First-principles data

## TiCoZn2 (P4/mmm)
SevenNet-0 (machine-learned potential) results
cell volume per atom: 13.4 Å^3/atom

## Sc2VCo2Si3 (Cmcm)
DFT-PBE results
magnetic moment per atom: 0.26 μ_B/atom

## GaB5N5P (P3m1)
PET-OMat-S (machine-learned potential) results
bulk elastic modulus: 255 GPa

## 1T-VCl2 (P-3m1)
rSCAN results
remark: not the ground state
largest single-site spin moment (m_max): 2.564 μB

## Co3Au (Pm-3m), +4.5% axial strain along [111] at fixed cross-section
DFT-PBEsol results
magnetic moment per atom: 1.35 μ_B/atom

## ordered SrZr0.5Ti0.5O3 (P4mm)
DFT-PBE results
computed band gap Eg: 2.03 eV

## Li2VNbO6 (R-3)
DFT-PBE results
remark: without LO-TO splitting
highest phonon wavenumber at q = 0 (without LO–TO splitting): 839 cm⁻¹

## wurtzite GaN, +4.5% equibiaxial strain in (0001), other strain components zero
DFT-PBE results
remark: without LO-TO splitting
highest phonon wavenumber at q = 0 (without LO–TO splitting): 604 cm⁻¹
experiment: unstrained GaN (P63mc): highest zone-centre phonon = 692 cm⁻¹ (300 K, inelastic x-ray scattering)

## cubic Mn3Ga (Fm-3m), +1.5% uniaxial strain along [110]
DFT-PBE results
magnetic moment per atom: 0.01 μ_B/atom
experiment: Mn3Ga (cubic D0_3, Fm-3m): saturation moment per atom = 0.133 μB (film, 300 K, on V-buffered MgO, possible atomic disorder)

## InGa3Al2N6 (P3m1)
SCAN results
computed band gap Eg: 1.18 eV

## fluorite-type NiSi2, ε_biax = +2% in the (110) plane
DFT-PBEsol results
average DOS within approximately ±0.2 eV of the Fermi level: 0.309 states/eV per atom
⟨vF⟩: 6.505 10⁵ m/s
E_strain: 7.543 meV per atom
average in-plane stress (tensile positive): 4.654 GPa

## BaSe3 (P-421m), +3% axial strain along [100] at fixed cross-section
DFT-HSE06 results
computed band gap Eg: 1.67 eV
experiment: unstrained BaSe3 (P-421m): band gap = 1.6 eV (powder, optical absorption edge)

## Sn2Ge5Si (Pm), +4.5% uniaxial strain along [100]
DFT-PBEsol results
E_strain: 14.12 meV per atom
applied uniaxial stress (σ > 0 for tension): 4.066 GPa

## AuCo2Sn (P-6m2)
SevenNet-l3i5 (machine-learned potential) results
cell volume per atom: 17.1 Å^3/atom

## KF (Fm-3m), +2.4% biaxial strain in the (001) plane, other dimensions held
GW (G₀W₀@LDA) results
computed minimum direct energy gap: 9.924 eV
experiment: unstrained KF (rocksalt, Fm-3m): band gap = 10.7 eV

## ordered Ge0.25Si0.75O2 (Immm), ε_biax = +1.5% in the (001) plane
DFT-PBE results
cell volume per atom: 8.8 Å^3/atom

## MnCo3Pt2Pd2 (Pmmm)
DFT (LDA) results
magnetic moment per atom: 0.90 μ_B/atom

## ordered In0.5Ga0.25Al0.25N (Cm), ε_biax = -1% in the (001) plane
GFN1-xTB (tight binding) results
E_strain: 1.237 meV per atom
average in-plane stress (tensile positive): -1.332 GPa

## IrMn3N (Pm-3m)
DFT-PBE results
remark: doubtful
cell volume per atom: 10.6 Å^3/atom
experiment: volume = 11.98 Å³/atom (diffraction)

## MgAg4Cd2Sn (R-3m)
MACE-MPA-0 (machine-learned potential) results
cell volume per atom: 19.8 Å^3/atom

## Ta3VO10 (Pm), +2% uniaxial strain along [100]
DFT-HSE06 results
computed band gap Eg: 2.98 eV

## α-CsPbI3, under 3 GPa pressure
DFT (LDA) results
cell volume per atom: 41.6 Å^3/atom
experiment: CsPbI3 (Pnma) at ambient pressure: volume = 47.46 Å³/atom (295 K, diffraction)

## Na2Si2O5 (P4/mmm), ε_biax = +1% in the (100) plane
MACE-MPA-0+D3(BJ) (machine-learned potential) results
E_strain: 0.454 meV per atom
average in-plane stress (tensile positive): 0.591 GPa

## CdI2-type FeBr2 (P-3m1), +1% axial strain in the [11-20] direction
DFT (LDA) results
cell volume per atom: 22.7 Å^3/atom
experiment: unstrained FeBr2 (P-3m1): volume = 25.63 Å³/atom (293 K, diffraction)

## SrPbZr2O6 (Pmm2), ε_biax = +0.8% in the (010) plane
GW (G₀W₀@PBEsol) results
computed minimum direct energy gap: 4.491 eV

## MoCo (P4/mmm)
PET-OMat-S (machine-learned potential) results
cell volume per atom: 13.3 Å^3/atom

## HfMo5CN5 (P3m1), ε_biax = -1.5% in the (0001) plane
PET-MAD-S 1.6 (machine-learned potential) results
cell volume per atom: 10.2 Å^3/atom

## PbTe (P63/mmc)
PET-OMat-S (machine-learned potential) results
cell volume per atom: 43.8 Å^3/atom
experiment: PbTe (Fm-3m): volume = 29.18 Å³/atom (diffraction)

## MgMn2Te3 (P-3m1)
RPBE results
magnetic moment per atom: 0.00 μ_B/atom

## LaLuFe2O6 (R32)
MACE-MPA-0 (machine-learned potential) results
min. optical phonon freq. at Γ (imag. as negative): -118.2 cm⁻¹

## Ti2CN (R-3m), +1% biaxial strain in the (0001) plane
DFT (LDA) results
average DOS within approximately ±0.2 eV of the Fermi level: 0.328 states/eV per atom
⟨vF⟩: 5.984 10⁵ m/s

## SnCSi2O8 (Immm)
PBE+U results
effective mass of electrons: 0.38 m0